Computed values

When Co3S4 (Fd-3m) is calculated with PET-MAD-S 1.6 (machine-learned potential), the volume per atom is 14.1 Å³/atom. In experiments on it, the volume is 14.91 Å³/atom (diffraction).